Computed values

* V2MoB4 [Immm], (100) surface, 7.5 Å film: HSE12s calculated bandgap energy 0.00 eV
* wolframite-type zinc molybdate, (001) surface, 7.3 Å film: DFT-HSE06 calculated bandgap energy 3.85 eV; vs lab value: ZnMoO4 (P2/c): optical gap = 3.17 eV (at an unstated temperature, by optical absorption, on a powder of microcrystals)